Computed values

crystal; space group; system; theory; remark; result; expt.
cadmium metastannate (CdSnO3); R32, rhombohedral; (11-20) plane strained biaxially by +0.8%; PBEsol; -; calculated smallest direct gap 0.532 eV; unstrained CdSnO3 (Pnma): band gap = 3.0 eV (powder)
MgCd2HgTe4; Pm, monoclinic; -; LDA; -; calculated smallest direct gap 0.485 eV; -
ScYAl2N4; P4/mmm, tetragonal; at the lattice parameters of ScInAl2N4; HSEsol; -; calculated smallest direct gap 1.393 eV; -
Ruddlesden-Popper Sr2ZrO4; I4/mmm, tetragonal; -; optB88-vdW; -; calculated smallest direct gap 3.385 eV; -
bromine trifluoride (BrF3); Cmc21, orthorhombic; +1% [001] uniaxial strain; r2SCAN+D3(BJ); -; calculated band gap 2.7 eV; -
TiGeC2; P63mc; +1.6% biaxial strain in the (0001) plane, other dimensions held; PET-OMat-S+D3(BJ) (machine-learned potential); without LO-TO splitting; top optical phonon 722 cm-1; -
Ag5CdGe2; Pmm2, orthorhombic; -; PET-OMAD-S (machine-learned potential); without LO-TO splitting; top optical phonon 175 cm-1; -
ordered Na0.5Li0.5Cl; Amm2, orthorhombic; -; PBEsol; -; mean electron mass 0.44 m_e; -
Fe3CoPt2; P3m1, trigonal; -; PET-OMat-S (machine-learned potential); without LO-TO splitting; top optical phonon 251 cm-1; -
ordered Sn0.5Ge0.5Se2; P21/c, monoclinic; +1.6% [010] uniaxial strain; r²SCAN; doubtful; density of states within about 0.4 eV of the Fermi level 0.192 states/eV per atom; -
ScZnAlO4; R3m, rhombohedral; (0001) plane strained biaxially by -3.6%; PBEsol; -; "lattice constant a 3.098 Å; lattice constant c 25.99 Å; density 4.641 g/cm³; mean distance to the nearest neighbour 1.907 Å; shortest distance from Zn to its first shell of neighbours 1.936 Å; longest distance from Zn to its first shell of neighbours 1.946 Å"; -
GaB5N3P3; Amm2, orthorhombic; -; r2SCAN+rVV10; -; volume 13 Å³/atom; -
Tl3AsS3; R3m; at 1 GPa; PBEsol; -; "lattice constant a 9.338 Å; lattice constant c 6.882 Å; density 7.517 g/cm³; mean distance to the nearest neighbour 2.579 Å; shortest distance from Tl to its first shell of neighbours 2.994 Å; longest distance from Tl to its first shell of neighbours 2.998 Å"; "Tl3AsS3 (R3m) at ambient pressure: a = 9.57, c = 6.991 Å (diffraction); Tl3AsS3 (ellisite, R3m) at ambient pressure: density = 7.18 g/cm³ (calculated from X-ray cell)"
ordered Cd0.5Hg0.5Te; P3m1, trigonal; -; PBEsol; -; lowest optical phonon at the zone centre (negative if imaginary) 22.81 cm⁻¹; -
Fe2CoNiB4; Pm, monoclinic; -; MACE-MPA-0 (machine-learned potential); -; volume 8 Å³/atom; -
RhNiAl2; P4/mmm, tetragonal; -; PBE; -; energy of formation -0.9 eV/atom; -
In5N2P3; Imm2; -2.25% uniaxial strain along [100]; vdW-DF-cx; -; volume 21 Å³/atom; -
KLiTe2; P63/mmc; at 1.5 GPa; r²SCAN; without LO-TO splitting; top optical phonon 209 cm-1; -
La2CrO6; I-42m, tetragonal; -; WC; doubtful; hole mass (harmonic mean over directions) 2.450 m_e; -
Li2AgSn; F-43m, cubic; -; r2SCAN+D3(BJ); -; "density of states within about 0.2 eV of the Fermi level 0.251 states/eV per atom; mean Fermi velocity 10.56 10⁵ m/s"; -
PdAu4Cu3Sn4; C2/m, monoclinic; +1.6% [010] uniaxial strain, lateral dimensions fixed; PET-OMAD-S (machine-learned potential); -; "energy relative to the unstrained cell 2.295 meV/atom; uniaxial stress, positive in tension 2.534 GPa"; -
Cu2InGaTe4; I-4; -; SevenNet-l3i5 (machine-learned potential); -; energy of formation -0.3 eV/atom; -
wurtzite Si0.5Ge0.5; P63mc, hexagonal; -; LDA; -; "shear modulus (Hill average) 58.18 GPa; Young's modulus (Hill average) 142.4 GPa; elastic constant C11 174.1 GPa; elastic constant C12 49.35 GPa; elastic constant C13 32.13 GPa"; -
MoGe; P213, cubic; (001) plane strained biaxially by +2%; PBE; -; "density of states within about 0.2 eV of the Fermi level 0.791 states/eV per atom; energy relative to the unstrained cell 14.22 meV/atom; mean in-plane stress, positive in tension 6.943 GPa"; -